{"formula": "CoNi2", "sg": "P-3m1", "case": "+4.5% shear, axes [1-100] and [0001]", "xc": "DFT-r2SCAN", "calculated bandgap energy [eV]": 0.0}
{"formula": "TlSe-type InTe2Tl", "xc": "DFT-r2SCAN", "calculated bandgap energy [eV]": 0.9, "experiment": "band gap = 0.86 eV (indirect)"}
{"formula": "GaB3N2P2", "sg": "P-6m2", "xc": "r2SCAN+rVV10", "calculated bandgap energy [eV]": 0.2}
{"formula": "Ba3Cd2Sb4", "sg": "C2/m", "case": "uniaxial strain ε = +1% along [010]", "xc": "LAK", "calculated bandgap energy [eV]": 0.0}
{"formula": "GeO4Si", "sg": "I-4", "case": "(110) biaxial strain, ε = -1.2%", "xc": "PBE0@PBE", "calculated bandgap energy [eV]": 7.6}
{"formula": "hcp Ti", "xc": "MS2", "calculated bandgap energy [eV]": 0.0, "experiment": "band gap = 0 eV (a metal, no gap)"}
{"formula": "Mo2S3Se", "sg": "P3m1", "xc": "GW (G0W0@PBE)", "calculated bandgap energy [eV]": 1.1, "experiment": "Mo2S3Se (alloy, P63/mmc): optical gap = 1.79 eV (1 layer, photoluminescence)"}
{"formula": "AlGaInN3", "sg": "P3m1", "xc": "HSE06@PBE", "calculated bandgap energy [eV]": 1.9}
{"formula": "SeTeTi", "case": "2D slab", "xc": "DFT-HSE06", "calculated bandgap energy [eV]": 0.7}
{"formula": "h-BN", "sg": "P63/mmc", "xc": "GW (G0W0@PBEsol)", "calculated bandgap energy [eV]": 5.1, "experiment": "band gap = 5.9 eV (hexagonal)"}
{"formula": "O4TaY", "sg": "P-4m2", "case": "at 12 GPa", "xc": "GW (G0W0@PBE)", "calculated bandgap energy [eV]": 3.6, "experiment": "O4TaY (phase not stated) at ambient pressure: optical gap = 5.0 eV (luminescence excitation spectrum)"}
{"formula": "Cd2Te3Zn", "sg": "P3m1", "case": "(0001) biaxial strain, ε = -2.4%", "xc": "HSE06@PBE", "calculated bandgap energy [eV]": 1.3}